Experimentally, SiZr (Cmcm) has a volume of 17.49 Å³/atom (diffraction). Calculations on CrB-type SiZr with r2SCAN yield a cell volume per atom of 18 Å^3/atom.
In the lab, LuNi2 (Fd-3m) shows a volume of 14.81 Å³/atom (diffraction). Calculations on LuNi2 Laves phase (space group Fd-3m) with PBEsol (remark: doubtful) yield a cell volume per atom of 14 Å^3/atom.
With r2SCAN, we obtain for CdS5Sr4 (space group I4/m, no. 87) a cell volume per atom of 26 Å^3/atom.
Calculations on Ge2Ni2Np (space group P4/mmm, no. 123) (ε_[001] = +1%, uniaxial) with r2SCAN yield a cell volume per atom of 16 Å^3/atom.
With SevenNet-l3i5 (machine-learned potential), we obtain for CN3Ta2Zr2 (space group Imm2, no. 44) a cell volume per atom of 12 Å^3/atom.
In experiments on unstrained InNb3 (Pm-3n), the volume is 18.64 Å³/atom (diffraction). With r2SCAN, we obtain for InNb3 (space group Pm-3n, no. 223) ((001) plane strained biaxially by -2%) a cell volume per atom of 18 Å^3/atom.
Calculations on Ti2Nb5 (space group C2/m) with PBEsol yield a cell volume per atom of 17 Å^3/atom.
Calculations on Ni4PdTi (space group F-43m, no. 216) (ε_[001] = -1.2%, uniaxial) with PBEsol yield a cell volume per atom of 12 Å^3/atom.